Relaxed structures from a DFT study of Bi on As's site in GaAs (F-43m)

They can include metastable forms and reference structures, such as a clean host or a free molecule. Learned potentials proposed many of the starting structures, and made any amorphous part.

A periodic cell (As26BiGa27), relaxed in r2SCAN:
54
Lattice="-8.502 0 8.502 0 8.502 8.502 -8.502 8.502 0" pbc="T T T"
Ga -5.669 5.669 0.002
Ga -2.835 0.004 2.831
Ga -5.662 2.84 2.835
Ga -8.498 5.667 2.831
Ga -0.088 2.929 2.925
Ga -5.569 8.407 2.932
As -4.246 4.257 4.251
As -7.085 7.065 4.275
As -9.939 9.917 4.275
Ga -5.668 0.005 5.662
Ga -2.831 2.837 5.666
Ga -11.335 5.67 5.668
Ga -5.67 5.666 5.667
Ga -8.498 8.506 5.672
Ga -5.668 11.334 5.672
As -7.092 4.273 7.064
As -9.917 7.088 7.085
As -4.245 7.083 7.08
As -12.725 9.919 7.058
As -7.082 9.921 7.09
As -9.917 12.758 7.083
Ga -5.574 2.929 8.407
Ga -0.095 8.409 8.404
Ga -8.498 5.676 8.503
Ga -11.332 8.506 8.504
Ga -5.66 8.498 8.496
Ga -8.503 11.341 8.499
Ga -2.835 11.334 8.503
Ga -11.335 14.168 8.503
As -9.935 4.274 9.91
As -12.726 7.064 9.919
As -7.081 7.092 9.918
Bi -15.582 9.917 9.919
As -9.914 9.921 9.919
As -4.251 9.921 9.918
As -12.728 12.777 9.926
As -7.082 12.753 9.919
As -9.94 15.566 9.92
Ga -11.331 5.667 11.332
Ga -5.667 5.675 11.332
Ga -8.505 8.498 11.338
Ga -11.331 11.334 11.334
As -7.082 9.921 12.746
As -9.918 7.083 12.756
As -12.729 9.926 12.775
As -15.574 12.777 12.773
As -9.917 12.756 12.753
As -12.75 15.59 12.753
Ga -11.333 8.506 14.169
Ga -8.498 11.333 14.163
Ga -16.998 14.168 14.168
As -9.936 9.928 15.565
As -12.751 12.756 15.588
As -15.582 15.568 15.562

A periodic cell (As26BiGa27, charge +2), relaxed in r2SCAN:
54
Lattice="-8.502 0 8.502 0 8.502 8.502 -8.502 8.502 0" pbc="T T T"
Ga -5.675 5.665 0.011
Ga -8.495 5.664 2.834
Ga -2.845 5.673 2.846
Ga -0.103 3 2.939
Ga -5.56 8.417 2.95
As -4.258 4.225 4.251
As -7.089 7.05 4.277
As -9.922 9.891 4.262
Ga -2.836 2.852 5.672
Ga -11.336 5.679 5.673
Ga -5.663 5.673 5.666
Ga -0.009 5.673 5.679
Ga -8.485 8.512 5.683
Ga -2.835 8.504 5.674
Ga -5.665 11.334 5.688
As -7.111 4.269 7.06
As -9.925 7.092 7.084
As -4.247 7.062 7.088
As -12.749 9.891 7.085
As -7.076 9.909 7.099
As -9.915 12.726 7.095
Ga -5.569 3 8.405
Ga -0.105 8.42 8.398
Ga -8.506 5.701 8.503
Ga -2.824 5.674 8.5
Ga -11.33 8.512 8.523
Ga -5.664 8.495 8.502
Ga -8.498 11.33 8.513
Ga -2.85 11.332 8.502
As -9.95 4.27 9.897
As -12.734 7.05 9.919
As -7.085 7.079 9.924
Bi -15.585 9.898 9.925
As -9.912 9.907 9.932
As -4.259 9.906 9.916
As -7.084 12.736 9.924
As -9.937 15.551 9.93
As -12.722 12.772 9.95
Ga -5.664 5.702 11.344
Ga -8.509 8.494 11.345
Ga -2.841 8.512 11.324
Ga -11.321 11.333 11.345
Ga -5.675 11.328 11.335
As -9.925 7.063 12.761
As -12.725 9.919 12.786
As -7.094 9.905 12.75
As -15.562 12.772 12.788
As -9.92 12.752 12.761
As -12.745 15.593 12.765
Ga -5.684 8.511 14.166
Ga -8.505 11.332 14.16
As -9.946 9.918 15.564
As -12.751 12.752 15.591
As -15.583 15.549 15.57

A periodic cell (As26BiGa27, charge +2, atomic moments summing to 1.4 μB), relaxed in r2SCAN with forces of up to 0.13 eV/Å left:
54
Lattice="-8.502 0 8.502 0 8.502 8.502 -8.502 8.502 0" pbc="T T T"
Ga -5.673 5.658 0.013
Ga -8.483 5.658 2.827
Ga -2.841 5.674 2.84
Ga -0.127 2.97 2.948
Ga -5.533 8.411 2.967
As -4.253 4.246 4.247
As -7.092 7.065 4.266
As -9.938 9.9 4.278
Ga -2.833 2.858 5.665
Ga -11.332 5.674 5.668
Ga -5.662 5.671 5.662
Ga -0.008 5.674 5.67
Ga -8.49 8.51 5.683
Ga -2.833 8.49 5.667
Ga -5.664 11.331 5.694
As -7.113 4.269 7.059
As -9.918 7.086 7.08
As -4.252 7.075 7.087
As -12.724 9.899 7.061
As -7.078 9.913 7.093
As -9.908 12.747 7.093
Ga -5.549 2.97 8.368
Ga -0.135 8.415 8.357
Ga -8.499 5.692 8.504
Ga -2.827 5.674 8.488
Ga -11.318 8.511 8.51
Ga -5.666 8.499 8.502
Ga -8.495 11.332 8.505
Ga -2.858 11.334 8.502
As -9.945 4.271 9.89
As -12.733 7.065 9.905
As -7.083 7.088 9.918
Bi -15.577 9.895 9.928
As -9.906 9.914 9.92
As -4.258 9.914 9.916
As -7.08 12.738 9.918
As -12.724 12.766 9.949
As -9.927 15.568 9.939
Ga -5.671 5.692 11.331
Ga -8.501 8.499 11.335
Ga -2.849 8.514 11.328
Ga -11.306 11.33 11.338
Ga -5.668 11.334 11.333
As -9.914 7.075 12.749
As -7.085 9.914 12.742
As -12.716 9.934 12.785
As -15.556 12.766 12.778
As -9.915 12.763 12.751
As -12.746 15.585 12.756
Ga -5.672 8.513 14.149
Ga -8.5 11.333 14.142
As -9.952 9.939 15.551
As -12.75 12.761 15.586
As -15.565 15.567 15.573

A periodic cell (As26BiGa27, charge +1, atomic moments summing to 0.7 μB), relaxed in r2SCAN with forces of up to 0.11 eV/Å left:
54
Lattice="-8.502 0 8.502 0 8.502 8.502 -8.502 8.502 0" pbc="T T T"
Ga -5.671 5.675 0.004
Ga -5.667 2.839 2.831
Ga -8.495 5.672 2.829
Ga -0.103 2.978 2.938
Ga -5.567 8.421 2.94
As -4.25 4.248 4.248
As -7.087 7.064 4.274
As -9.933 9.907 4.271
Ga -5.678 0.015 5.661
Ga -2.834 2.852 5.67
Ga -11.335 5.68 5.667
Ga -5.665 5.675 5.664
Ga -8.49 8.514 5.679
Ga -5.664 11.338 5.681
As -7.103 4.278 7.059
As -9.923 7.096 7.084
As -4.243 7.076 7.081
As -12.74 9.911 7.072
As -7.076 9.918 7.095
As -9.913 12.747 7.089
Ga -5.574 2.975 8.406
Ga -0.102 8.423 8.402
Ga -8.503 5.695 8.502
Ga -2.826 5.675 8.5
Ga -11.33 8.518 8.513
Ga -5.658 8.499 8.497
Ga -8.497 11.34 8.506
Ga -2.844 11.339 8.5
As -9.946 4.279 9.9
As -12.732 7.068 9.917
As -7.082 7.091 9.919
Bi -15.589 9.92 9.926
As -9.91 9.92 9.924
As -4.255 9.919 9.915
As -12.725 12.781 9.938
As -7.081 12.752 9.919
As -9.938 15.565 9.925
Ga -11.34 5.68 11.337
Ga -5.666 5.694 11.337
Ga -8.505 8.503 11.339
Ga -2.84 8.514 11.327
Ga -11.325 11.338 11.337
As -7.087 9.921 12.745
As -9.919 7.08 12.757
As -12.726 9.928 12.78
As -15.567 12.781 12.785
As -9.918 12.761 12.753
As -12.75 15.598 12.758
Ga -8.502 5.679 14.177
Ga -11.332 8.51 14.171
Ga -8.503 11.339 14.158
As -9.942 9.931 15.563
As -12.751 12.762 15.588
As -15.582 15.569 15.568

A periodic cell (As63BiGa64, charge +1, atomic moments summing to 0.7 μB), relaxed in r2SCAN:
128
Lattice="-11.336 0 11.336 0 11.336 11.336 -11.336 11.336 0" pbc="T T T"
Ga -5.672 2.84 2.836
Ga -8.499 5.668 2.837
Ga -2.856 5.694 2.836
Ga -5.651 8.486 2.838
Ga -0.106 2.958 2.941
Ga -8.391 11.233 2.947
As -4.252 4.251 4.253
As -7.083 7.082 4.255
As -9.919 9.884 4.287
As -12.78 12.748 4.279
Ga -5.67 0.002 5.667
Ga -8.5 2.84 5.664
Ga -2.851 2.842 5.685
Ga -11.338 5.672 5.668
Ga -5.669 5.67 5.669
Ga -0.001 5.694 5.69
Ga -14.171 8.507 5.669
Ga -8.5 8.486 5.687
Ga -2.836 8.506 5.67
Ga -11.329 11.343 5.678
Ga -5.649 11.339 5.688
Ga -8.504 14.169 5.679
As -7.085 4.251 7.086
As -9.925 7.085 7.085
As -4.251 7.08 7.086
As -12.753 9.919 7.086
As -7.081 9.914 7.085
As -15.587 12.745 7.086
As -9.917 12.753 7.097
As -12.754 15.587 7.086
Ga -5.653 2.842 8.486
Ga -14.172 5.673 8.502
Ga -8.502 5.694 8.481
Ga -2.834 5.67 8.503
Ga -17.005 8.507 8.503
Ga -11.336 8.506 8.502
Ga -5.667 8.505 8.502
Ga -0.004 8.486 8.485
Ga -14.169 11.338 8.504
Ga -8.496 11.333 8.504
Ga -11.338 14.175 8.507
As -9.925 4.286 9.886
As -12.756 7.089 9.918
As -7.081 7.083 9.916
As -15.587 9.92 9.92
As -9.919 9.918 9.919
As -4.25 9.914 9.916
As -18.395 12.748 9.892
As -12.753 12.751 9.92
As -7.083 12.753 9.918
As -15.588 15.587 9.919
As -9.917 15.588 9.919
As -12.756 18.418 9.917
Ga -8.398 2.959 11.231
Ga -0.113 11.234 11.224
Ga -17.004 5.672 11.335
Ga -11.335 5.687 11.339
Ga -5.647 5.694 11.336
Ga -14.172 8.507 11.337
Ga -8.497 8.508 11.331
Ga -2.852 8.486 11.334
Ga -16.997 11.343 11.344
Ga -11.335 11.338 11.337
Ga -5.67 11.333 11.33
Ga -14.167 14.175 11.335
Ga -8.501 14.172 11.336
Ga -2.845 14.169 11.339
Ga -11.339 17.004 11.334
Ga -8.507 19.836 11.34
As -12.787 4.286 12.749
As -15.588 7.086 12.749
As -9.919 7.096 12.754
As -18.387 9.884 12.754
As -12.755 9.918 12.754
As -7.084 9.918 12.754
Bi -21.256 12.748 12.754
As -15.578 12.753 12.756
As -9.919 12.753 12.753
As -4.262 12.752 12.752
As -18.388 15.622 12.759
As -12.754 15.587 12.755
As -7.084 15.588 12.752
As -15.587 18.421 12.76
As -9.919 18.412 12.753
As -12.788 21.22 12.754
Ga -8.505 5.687 14.169
Ga -11.342 8.508 14.176
Ga -5.667 8.507 14.171
Ga -14.169 11.334 14.177
Ga -8.503 11.338 14.169
Ga -2.843 11.343 14.163
Ga -16.995 14.169 14.169
Ga -11.337 14.172 14.171
Ga -14.17 17.008 14.172
Ga -11.332 19.835 14.166
As -12.758 7.083 15.591
As -15.589 9.915 15.592
As -9.92 9.918 15.589
As -18.386 12.756 15.624
As -12.755 12.754 15.589
As -7.086 12.751 15.587
As -21.251 15.622 15.622
As -15.586 15.589 15.589
As -9.921 15.588 15.588
As -18.419 18.425 15.59
As -12.754 18.421 15.589
As -15.587 21.256 15.587
Ga -8.503 8.507 17.006
Ga -11.343 11.334 17.002
Ga -14.172 14.173 17.006
Ga -17.003 17.009 17.006
As -12.757 9.915 18.423
As -15.587 12.755 18.422
As -9.922 12.753 18.411
As -18.42 15.589 18.423
As -12.755 15.589 18.42
As -21.251 18.421 18.423
As -15.588 18.423 18.422
As -18.422 21.255 18.421
Ga -14.19 11.339 19.819
Ga -8.511 11.343 19.829
Ga -17.003 14.173 19.837
Ga -11.335 14.17 19.827
Ga -19.837 17.008 19.839
As -12.789 12.757 21.22
As -21.256 21.22 21.221
As -15.588 15.589 21.254
As -18.42 18.421 21.255

A periodic cell (As63BiGa64), relaxed in r2SCAN:
128
Lattice="-11.336 0 11.336 0 11.336 11.336 -11.336 11.336 0" pbc="T T T"
Ga -5.67 2.837 2.837
Ga -8.5 5.666 2.836
Ga -5.652 8.485 2.833
Ga -0.106 2.939 2.939
Ga -8.397 11.23 2.939
As -4.25 4.254 4.252
As -7.083 7.085 4.253
As -9.919 9.887 4.283
As -12.787 12.753 4.284
Ga -5.668 -0.002 5.668
Ga -8.499 2.837 5.665
Ga -2.852 2.833 5.685
Ga -11.338 5.668 5.669
Ga -5.669 5.667 5.667
Ga 0.002 5.684 5.684
Ga -14.17 8.502 5.667
Ga -8.503 8.485 5.684
Ga -11.333 11.339 5.673
Ga -5.653 11.337 5.683
Ga -8.507 14.165 5.674
As -7.084 4.254 7.085
As -9.922 7.085 7.085
As -4.251 7.085 7.085
As -12.753 9.919 7.086
As -7.083 9.918 7.084
As -15.587 12.749 7.085
As -9.92 12.752 7.093
As -12.755 15.589 7.084
Ga -5.651 2.834 8.484
Ga -14.171 5.668 8.501
Ga -8.505 5.683 8.486
Ga -2.833 5.667 8.502
Ga -17.005 8.502 8.502
Ga -11.337 8.501 8.501
Ga -5.669 8.502 8.502
Ga 0 8.485 8.485
Ga -14.171 11.334 8.501
Ga -8.499 11.333 8.504
Ga -2.85 11.338 8.486
Ga -11.339 14.173 8.504
As -9.922 4.282 9.887
As -12.753 7.086 9.918
As -7.083 7.084 9.916
As -15.587 9.919 9.919
As -9.92 9.918 9.918
As -4.25 9.917 9.916
As -18.388 12.753 9.884
As -12.754 12.752 9.918
As -7.084 12.754 9.918
As -15.587 15.589 9.917
As -9.918 15.589 9.918
As -12.755 18.421 9.917
Ga -8.397 2.939 11.23
Ga -0.106 11.231 11.23
Ga -17.003 5.668 11.334
Ga -11.332 5.675 11.339
Ga -5.652 5.684 11.337
Ga -14.171 8.501 11.335
Ga -8.499 8.503 11.332
Ga -2.851 8.484 11.336
Ga -17 11.339 11.339
Ga -11.336 11.336 11.336
Ga -5.67 11.333 11.333
Ga -14.168 14.172 11.333
Ga -8.502 14.17 11.335
Ga -2.841 14.165 11.34
Ga -11.339 17.002 11.333
Ga -8.507 19.834 11.339
As -12.785 4.283 12.75
As -15.587 7.085 12.75
As -9.919 7.094 12.753
As -18.389 9.887 12.753
As -12.754 9.918 12.752
As -7.085 9.918 12.754
Bi -21.255 12.755 12.753
As -15.58 12.752 12.752
As -9.919 12.754 12.753
As -4.259 12.753 12.754
As -18.389 15.619 12.755
As -12.755 15.588 12.754
As -7.084 15.588 12.752
As -15.587 18.421 12.756
As -9.919 18.414 12.753
As -12.786 21.222 12.752
Ga -14.186 5.684 14.167
Ga -8.506 5.675 14.165
Ga -11.34 8.504 14.173
Ga -5.668 8.501 14.17
Ga -14.169 11.333 14.172
Ga -8.502 11.336 14.169
Ga -2.84 11.339 14.166
Ga -16.999 14.165 14.165
Ga -11.337 14.17 14.17
Ga -14.172 17.004 14.171
Ga -11.332 19.833 14.165
As -12.755 7.084 15.589
As -15.588 9.918 15.589
As -9.918 9.918 15.587
As -18.39 12.755 15.618
As -12.754 12.755 15.588
As -7.085 12.752 15.587
As -21.252 15.619 15.618
As -15.588 15.586 15.587
As -9.921 15.588 15.588
As -18.421 18.421 15.587
As -12.753 18.421 15.586
As -15.588 21.255 15.586
Ga -14.169 8.503 17.002
Ga -8.501 8.501 17.004
Ga -11.339 11.333 17.001
Ga -14.172 14.17 17.005
Ga -17.004 17.004 17.004
As -12.755 9.918 18.421
As -15.587 12.755 18.421
As -9.918 12.752 18.412
As -18.421 15.587 18.42
As -12.753 15.587 18.421
As -21.252 18.421 18.42
As -15.587 18.422 18.421
As -18.421 21.255 18.42
Ga -8.506 11.339 19.832
Ga -17.003 14.17 19.837
Ga -11.332 14.165 19.83
Ga -19.837 17.004 19.837
As -12.784 12.755 21.223
As -21.256 21.223 21.221
As -15.587 15.587 21.255
As -18.422 18.421 21.255

A periodic cell (As26BiGa27, charge +1, net moment 1 μB), relaxed in HSE06:
54
Lattice="-8.502 0 8.502 0 8.502 8.502 -8.502 8.502 0" pbc="T T T"
Ga -5.671 5.67 0.005
Ga -5.669 2.838 2.83
Ga -8.496 5.67 2.831
Ga -0.103 2.988 2.94
Ga -5.559 8.414 2.947
As -4.253 4.247 4.248
As -7.087 7.064 4.274
As -9.93 9.905 4.266
Ga -2.833 2.859 5.67
Ga -11.335 5.678 5.669
Ga -5.662 5.679 5.665
Ga -8.488 8.513 5.681
Ga -5.665 11.338 5.681
As -7.101 4.28 7.057
As -9.921 7.094 7.083
As -4.247 7.083 7.084
As -12.74 9.906 7.074
As -7.077 9.921 7.093
As -9.913 12.748 7.091
Ga -5.567 2.987 8.4
Ga -0.107 8.418 8.394
Ga -8.501 5.694 8.503
Ga -2.828 5.679 8.498
Ga -11.325 8.514 8.515
Ga -5.663 8.504 8.5
Ga -8.496 11.339 8.506
Ga -2.843 11.339 8.5
As -9.946 4.281 9.904
As -12.732 7.066 9.916
As -7.083 7.091 9.92
Bi -15.585 9.902 9.923
As -9.911 9.923 9.924
As -4.254 9.922 9.915
As -12.723 12.781 9.938
As -7.083 12.753 9.92
As -9.938 15.565 9.925
Ga -11.34 5.682 11.341
Ga -5.668 5.695 11.337
Ga -8.503 8.505 11.339
Ga -2.842 8.513 11.325
Ga -11.324 11.338 11.339
As -7.088 9.923 12.747
As -9.918 7.083 12.755
As -12.726 9.929 12.781
As -15.569 12.781 12.784
As -9.918 12.761 12.754
As -12.748 15.596 12.758
Ga -8.505 5.681 14.175
Ga -11.334 8.509 14.17
Ga -5.68 8.514 14.16
Ga -8.503 11.339 14.159
As -9.943 9.929 15.561
As -12.751 12.761 15.588
As -15.582 15.567 15.568

A periodic cell (As26BiGa27), relaxed in HSE06:
54
Lattice="-8.502 0 8.502 0 8.502 8.502 -8.502 8.502 0" pbc="T T T"
Ga -5.669 5.669 0.002
Ga -2.835 0.004 2.831
Ga -5.662 2.84 2.835
Ga -8.498 5.667 2.831
Ga -0.088 2.929 2.925
Ga -5.569 8.407 2.932
As -4.246 4.257 4.251
As -7.085 7.065 4.275
As -9.939 9.917 4.275
Ga -5.668 0.005 5.662
Ga -2.831 2.837 5.666
Ga -11.335 5.67 5.668
Ga -5.67 5.666 5.667
Ga -8.498 8.506 5.672
Ga -5.668 11.334 5.672
As -7.092 4.273 7.064
As -9.917 7.088 7.085
As -4.245 7.083 7.08
As -12.725 9.919 7.058
As -7.082 9.921 7.09
As -9.917 12.758 7.083
Ga -5.574 2.929 8.407
Ga -0.095 8.409 8.404
Ga -8.498 5.676 8.503
Ga -11.332 8.506 8.504
Ga -5.66 8.498 8.496
Ga -8.503 11.341 8.499
Ga -2.835 11.334 8.503
Ga -11.335 14.168 8.503
As -9.935 4.274 9.91
As -12.726 7.064 9.919
As -7.081 7.092 9.918
Bi -15.582 9.917 9.919
As -9.914 9.921 9.919
As -4.251 9.921 9.918
As -12.728 12.777 9.926
As -7.082 12.753 9.919
As -9.94 15.566 9.92
Ga -11.331 5.667 11.332
Ga -5.667 5.675 11.332
Ga -8.505 8.498 11.338
Ga -11.331 11.334 11.334
As -7.082 9.921 12.746
As -9.918 7.083 12.756
As -12.729 9.926 12.775
As -15.574 12.777 12.773
As -9.917 12.756 12.753
As -12.75 15.59 12.753
Ga -11.333 8.506 14.169
Ga -8.498 11.333 14.163
Ga -16.998 14.168 14.168
As -9.936 9.928 15.565
As -12.751 12.756 15.588
As -15.582 15.568 15.562

A periodic cell (As26BiGa27, charge +2, net moment 2 μB), relaxed in HSE06:
54
Lattice="-8.502 0 8.502 0 8.502 8.502 -8.502 8.502 0" pbc="T T T"
Ga -5.67 5.657 0.014
Ga -8.482 5.657 2.83
Ga -2.837 5.673 2.849
Ga -0.153 2.987 2.97
Ga -5.511 8.397 2.989
As -4.256 4.243 4.244
As -7.09 7.063 4.273
As -9.943 9.889 4.282
Ga -2.832 2.868 5.664
Ga -11.332 5.674 5.668
Ga -5.654 5.67 5.665
Ga -0.017 5.673 5.666
Ga -8.489 8.508 5.69
Ga -2.834 8.484 5.667
Ga -5.664 11.33 5.699
As -7.114 4.271 7.056
As -9.919 7.084 7.08
As -4.257 7.082 7.092
As -12.718 9.888 7.055
As -7.08 9.915 7.095
As -9.904 12.743 7.095
Ga -5.527 2.987 8.338
Ga -0.158 8.403 8.33
Ga -8.5 5.695 8.504
Ga -2.83 5.673 8.478
Ga -11.311 8.509 8.512
Ga -5.671 8.504 8.507
Ga -8.491 11.332 8.509
Ga -2.864 11.335 8.503
As -9.946 4.271 9.888
As -12.725 7.062 9.906
As -7.083 7.086 9.917
Bi -15.574 9.89 9.937
As -9.905 9.915 9.92
As -4.258 9.916 9.916
As -7.08 12.743 9.919
As -9.931 15.567 9.942
As -12.728 12.762 9.953
Ga -5.673 5.694 11.332
Ga -8.495 8.504 11.331
Ga -2.858 8.513 11.329
Ga -11.3 11.329 11.338
Ga -5.669 11.333 11.331
As -9.909 7.083 12.744
As -7.084 9.917 12.741
As -12.71 9.939 12.79
As -15.554 12.762 12.777
As -9.916 12.764 12.752
As -12.746 15.581 12.756
Ga -5.673 8.512 14.14
Ga -8.499 11.334 14.137
As -9.96 9.945 15.543
As -12.75 12.763 15.584
As -15.562 15.564 15.567

A periodic cell (As26BiGa27, charge +2), relaxed in HSE06 with forces of up to 0.22 eV/Å left:
54
Lattice="-8.502 0 8.502 0 8.502 8.502 -8.502 8.502 0" pbc="T T T"
Ga -5.671 5.671 0.004
Ga -8.495 5.671 2.827
Ga -2.836 5.678 2.846
Ga -0.104 3.019 2.942
Ga -5.549 8.415 2.953
As -4.254 4.229 4.245
As -7.083 7.048 4.275
As -9.916 9.88 4.252
Ga -2.831 2.865 5.667
Ga -11.333 5.677 5.667
Ga -5.653 5.679 5.664
Ga -0.01 5.675 5.668
Ga -8.477 8.508 5.684
Ga -5.663 11.335 5.685
As -7.105 4.269 7.053
As -9.921 7.089 7.08
As -4.247 7.072 7.085
As -12.75 9.878 7.083
As -7.075 9.913 7.095
As -9.912 12.728 7.09
Ga -5.554 3.018 8.389
Ga -0.112 8.414 8.38
Ga -8.501 5.698 8.5
Ga -2.828 5.677 8.488
Ga -11.319 8.508 8.525
Ga -5.663 8.501 8.501
Ga -8.491 11.336 8.51
Ga -2.847 11.334 8.497
As -9.947 4.27 9.896
As -12.726 7.049 9.918
As -7.082 7.08 9.918
Bi -15.575 9.902 9.926
As -9.906 9.913 9.925
As -4.255 9.914 9.912
As -7.081 12.749 9.919
As -12.721 12.77 9.942
As -9.943 15.546 9.917
Ga -5.664 5.699 11.336
Ga -8.501 8.5 11.337
Ga -2.844 8.508 11.311
Ga -11.317 11.333 11.337
Ga -5.673 11.335 11.328
As -7.089 9.913 12.744
As -9.918 7.072 12.754
As -12.722 9.924 12.782
As -15.561 12.771 12.783
As -9.918 12.755 12.752
As -12.744 15.59 12.757
Ga -11.336 8.506 14.167
Ga -5.688 8.506 14.153
Ga -8.504 11.334 14.152
As -9.947 9.92 15.555
As -12.749 12.755 15.585
As -15.587 15.544 15.557

A periodic cell (As26BiGa27, charge +1, net moment 1 μB), relaxed in DD-RSH-CAM:
54
Lattice="-8.502 0 8.502 0 8.502 8.502 -8.502 8.502 0" pbc="T T T"
Ga -5.671 5.67 0.005
Ga -5.669 2.838 2.831
Ga -8.495 5.669 2.831
Ga -0.105 2.99 2.942
Ga -5.556 8.412 2.95
As -4.253 4.247 4.248
As -7.09 7.063 4.275
As -9.93 9.904 4.267
Ga -2.833 2.857 5.67
Ga -11.335 5.678 5.669
Ga -5.663 5.678 5.665
Ga -8.488 8.513 5.681
Ga -5.665 11.338 5.682
As -7.104 4.281 7.056
As -9.921 7.095 7.083
As -4.247 7.082 7.084
As -12.74 9.905 7.074
As -7.077 9.921 7.094
As -9.913 12.748 7.09
Ga -5.565 2.989 8.398
Ga -0.11 8.415 8.392
Ga -8.501 5.695 8.503
Ga -2.828 5.678 8.498
Ga -11.325 8.514 8.515
Ga -5.662 8.503 8.5
Ga -8.496 11.339 8.506
Ga -2.844 11.339 8.5
As -9.947 4.281 9.901
As -12.732 7.066 9.914
As -7.083 7.092 9.92
Bi -15.586 9.905 9.923
As -9.91 9.923 9.924
As -4.255 9.921 9.915
As -12.723 12.782 9.94
As -7.083 12.752 9.92
As -9.938 15.564 9.927
Ga -11.34 5.681 11.341
Ga -5.667 5.696 11.337
Ga -8.504 8.504 11.339
Ga -2.842 8.514 11.325
Ga -11.323 11.337 11.339
As -7.088 9.923 12.746
As -9.918 7.082 12.755
As -12.725 9.931 12.782
As -15.566 12.782 12.785
As -9.919 12.761 12.754
As -12.748 15.597 12.758
Ga -8.504 5.68 14.176
Ga -11.334 8.509 14.17
Ga -5.68 8.514 14.159
Ga -8.503 11.339 14.157
As -9.944 9.932 15.56
As -12.751 12.761 15.588
As -15.58 15.566 15.568

A periodic cell (As26BiGa27), relaxed in DD-RSH-CAM:
54
Lattice="-8.502 0 8.502 0 8.502 8.502 -8.502 8.502 0" pbc="T T T"
Ga -5.669 5.669 0.002
Ga -2.835 0.004 2.831
Ga -5.662 2.84 2.835
Ga -8.498 5.667 2.831
Ga -0.088 2.929 2.925
Ga -5.569 8.407 2.932
As -4.246 4.257 4.251
As -7.085 7.065 4.275
As -9.939 9.917 4.275
Ga -5.668 0.005 5.662
Ga -2.831 2.837 5.666
Ga -11.335 5.67 5.668
Ga -5.67 5.666 5.667
Ga -8.498 8.506 5.672
Ga -5.668 11.334 5.672
As -7.092 4.273 7.064
As -9.917 7.088 7.085
As -4.245 7.083 7.08
As -12.725 9.919 7.058
As -7.082 9.921 7.09
As -9.917 12.758 7.083
Ga -5.574 2.929 8.407
Ga -0.095 8.409 8.404
Ga -8.498 5.676 8.503
Ga -11.332 8.506 8.504
Ga -5.66 8.498 8.496
Ga -8.503 11.341 8.499
Ga -2.835 11.334 8.503
Ga -11.335 14.168 8.503
As -9.935 4.274 9.91
As -12.726 7.064 9.919
As -7.081 7.092 9.918
Bi -15.582 9.917 9.919
As -9.914 9.921 9.919
As -4.251 9.921 9.918
As -12.728 12.777 9.926
As -7.082 12.753 9.919
As -9.94 15.566 9.92
Ga -11.331 5.667 11.332
Ga -5.667 5.675 11.332
Ga -8.505 8.498 11.338
Ga -11.331 11.334 11.334
As -7.082 9.921 12.746
As -9.918 7.083 12.756
As -12.729 9.926 12.775
As -15.574 12.777 12.773
As -9.917 12.756 12.753
As -12.75 15.59 12.753
Ga -11.333 8.506 14.169
Ga -8.498 11.333 14.163
Ga -16.998 14.168 14.168
As -9.936 9.928 15.565
As -12.751 12.756 15.588
As -15.582 15.568 15.562

A periodic cell (As26BiGa27, charge +2, net moment 2 μB), relaxed in DD-RSH-CAM:
54
Lattice="-8.502 0 8.502 0 8.502 8.502 -8.502 8.502 0" pbc="T T T"
Ga -5.671 5.657 0.014
Ga -8.482 5.657 2.829
Ga -2.837 5.672 2.847
Ga -0.153 2.987 2.969
Ga -5.511 8.398 2.989
As -4.255 4.244 4.245
As -7.092 7.063 4.273
As -9.943 9.888 4.282
Ga -2.832 2.866 5.665
Ga -11.332 5.674 5.668
Ga -5.656 5.67 5.666
Ga -0.015 5.672 5.666
Ga -8.488 8.508 5.691
Ga -2.834 8.485 5.667
Ga -5.664 11.33 5.7
As -7.117 4.271 7.057
As -9.92 7.084 7.08
As -4.257 7.081 7.092
As -12.718 9.887 7.055
As -7.08 9.915 7.095
As -9.905 12.744 7.095
Ga -5.528 2.986 8.34
Ga -0.158 8.403 8.331
Ga -8.5 5.695 8.505
Ga -2.83 5.673 8.48
Ga -11.31 8.509 8.512
Ga -5.67 8.504 8.506
Ga -8.492 11.332 8.509
Ga -2.865 11.335 8.503
As -9.947 4.272 9.886
As -12.726 7.062 9.904
As -7.083 7.086 9.917
Bi -15.575 9.892 9.935
As -9.904 9.915 9.92
As -4.259 9.916 9.916
As -7.08 12.742 9.919
As -9.931 15.567 9.943
As -12.727 12.762 9.954
Ga -5.673 5.694 11.331
Ga -8.496 8.503 11.331
Ga -2.858 8.512 11.328
Ga -11.299 11.329 11.338
Ga -5.669 11.333 11.331
As -9.91 7.082 12.745
As -7.085 9.917 12.741
As -12.709 9.942 12.791
As -15.552 12.762 12.778
As -9.916 12.765 12.752
As -12.746 15.581 12.756
Ga -5.673 8.511 14.14
Ga -8.499 11.334 14.137
As -9.961 9.947 15.543
As -12.75 12.764 15.584
As -15.561 15.564 15.568
